First-principles data

NbAl5 [R-3c]; LDA; atomic volume: 15.7 A^3/atom
Cs2KCo3Se6 [C2/m], -2.4% biaxial strain in the (100) plane; r²SCAN; atomic volume: 22.4 A^3/atom
MgPb2SnS4 [P2/m, #10]; HSE06; atomic volume: 23.9 A^3/atom
delafossite ScCuO2 [R-3m, #166]; r²SCAN; atomic volume: 12.8 A^3/atom [expt.: volume = 12.75 Å³/atom (diffraction)]
Be3Zn3S4Te2 [P3m1, #156]; PBEsol; atomic volume: 19.3 A^3/atom
FeNbF6 [Fm-3m, #225], -1% biaxial strain in the (001) plane; PBEsol; atomic volume: 15.7 A^3/atom [expt.: unstrained FeNbF6 (R-3): volume = 14.85 Å³/atom (diffraction)]
CaAg2SiSTe3 [Cm, #8]; HSE06; atomic volume: 30.0 A^3/atom
InGaNSb [R3m, #160]; PBEsol; atomic volume: 19.9 A^3/atom